Computed values

## monoclinic CdK<sub>2</sub>GeSeS<sub>3</sub> in Cm
DFT-HSE06 results
Se–neighbour distance averaged over the 2 closest atoms: 2.536 Å
S–neighbour distance averaged over the 2 closest atoms: 2.411 Å

## cubic PtCs<sub>2</sub>F<sub>6</sub> in Fm-3m
DFT-r2SCAN results
cell length a: 9.010 Å
observed: a = 9.055 Å (X-ray powder diffraction)

## Hf4PtS10 in C2/m
r2SCAN+rVV10 results
remark: doubtful: it includes the strain energy of another functional's geometry
enthalpy of formation: -1.58 eV per atom

## orthorhombic Ga<sub>3</sub>In<sub>2</sub>As<sub>3</sub>Sb<sub>2</sub> in Imm2, (100) surface plane, film 4.2 angstroms in thickness
DFT-PBEsol results
CBM depth below vacuum: 3.80 eV